Relaxed structures from a DFT study of GaSb (F-43m) with In on 3.12% of the Ga sites (5.5×10²⁰ cm⁻³); periodic array of neutral dopants, at the undoped r2SCAN+rVV10 lattice

They can include metastable forms, forms that only their symmetry keeps from distorting, and reference structures, such as a clean host or a free molecule. Many lattices were held, and may come from another functional.

A doped cell (31 Ga, 1 In and 32 Sb atoms), relaxed in r2SCAN on the undoped crystal's lattice:
64
Lattice="12.2093 0 0 0 12.2093 0 0 0 12.2093" pbc="T T T"
In 12.207 0.002 -0.001
Ga 3.072 3.079 0
Ga 3.073 9.134 -0.001
Ga 9.132 9.136 0.001
Sb 7.63 1.526 1.524
Sb 4.589 4.592 1.528
Sb 10.681 4.579 1.522
Sb 1.523 7.63 1.524
Sb 7.617 7.62 1.527
Sb 4.577 10.685 1.523
Sb 1.597 1.602 1.598
Sb 10.607 10.612 1.599
Ga 6.105 3.052 3.05
Ga 9.155 6.104 3.05
Ga 6.101 9.158 3.05
Ga 3.072 0.001 3.071
Ga 9.131 0 3.076
Ga 12.207 3.078 3.074
Ga 3.05 6.107 3.051
Ga 12.208 9.135 3.072
Sb 4.588 1.53 4.587
Sb 10.681 1.527 4.576
Sb 1.528 4.591 4.59
Sb 7.629 4.579 4.575
Sb 4.576 7.633 4.576
Sb 10.679 7.62 4.587
Sb 1.523 10.685 4.575
Sb 7.616 10.68 4.59
Ga 6.101 0.001 6.102
Ga 12.207 0.002 6.102
Ga 3.051 3.052 6.105
Ga 9.155 3.054 6.101
Ga 6.103 6.105 6.102
Ga 12.208 6.107 6.101
Ga 3.051 9.16 6.1
Ga 9.156 9.157 6.106
Sb 1.523 1.526 7.63
Sb 7.616 1.53 7.615
Sb 4.576 4.579 7.629
Sb 10.679 4.593 7.616
Sb 1.527 7.621 7.615
Sb 7.629 7.631 7.63
Sb 4.588 10.683 7.618
Sb 10.682 10.685 7.629
Ga 3.073 0.002 9.135
Ga 9.131 0.001 9.131
Ga 12.206 3.077 9.131
Ga -0.001 9.136 9.132
Ga 6.102 3.053 9.155
Ga 3.05 6.105 9.155
Ga 9.155 6.107 9.156
Ga 6.104 9.159 9.155
Sb 10.608 1.599 10.607
Sb 1.598 10.611 10.61
Sb 4.576 1.529 10.684
Sb 1.523 4.58 10.681
Sb 7.616 4.592 10.679
Sb 4.588 7.62 10.678
Sb 10.681 7.634 10.682
Sb 7.629 10.685 10.682
Ga 6.103 0.001 12.208
Ga 9.132 3.075 12.206
Ga 6.102 6.107 12.208
Ga 12.206 6.106 12.206
